Calculated properties

Within GW (G0W0@HSE06), Cu3AsO4 [No. 121] is found to have a theoretical bandgap of 1.1 eV.
Within r2SCAN, InMg2Sr6 [No. 69] is found to have a size of the In NMR quadrupolar coupling CQ of 12.8 MHz and a max. NQR freq. (In) of 2.12 MHz.
Ir2MnTi3 [No. 123] was studied in r2SCAN, where its electric field gradient (EFG) Vzz at iridium nuclei equals -6.96 ×10²¹ V/m² and its Ir quadrupolar asymmetry parameter ηQ equals 0.00.
Within LDA, LiI [No. 225] (remark: without LO-TO splitting) is found to have a highest-frequency Γ mode without LO–TO splitting of 169 cm⁻¹. In experiments on LiI (Fm-3m), the highest zone-centre phonon is 144 cm⁻¹ (film, far-infrared transmission).
Within r2SCAN, recoil-free γ-ray resonance absorption by gold-197 in InAu2MgBa [No. 119] is found to have a QS(Au) of 2.09 mm/s, an electric field gradient (EFG) Vzz at gold nuclei of 18.7 ×10²¹ V/m² and an Au quadrupolar asymmetry parameter ηQ of 0.56.
P-3m1 Mg3Sb2(0001) on Fd-3m Si(111) was studied in r2SCAN+rVV10 with HSE06 band edges (remark: this method missed its lab check), where its barrier height for electrons going from the substrate to the film equals -0.16 eV.
Within HSE06 + spin-orbit coupling, n-type carriers in Sn3SrTe4 [No. 123] is found to have a peak thermoelectric power factor per relaxation time at 600 K for a thermopower magnitude of 100 μV/K or more of 53 ×10¹⁰ W/(m K² s).
the tetragonal Hf3Si2(110)/orthorhombic Sr2Nb2O7(010) contact was studied in r2SCAN+rVV10 with HSE06 band edges (remark: this method failed a lab check: a barrier's change between two metals on one substrate), where its φBn equals 0.08 eV.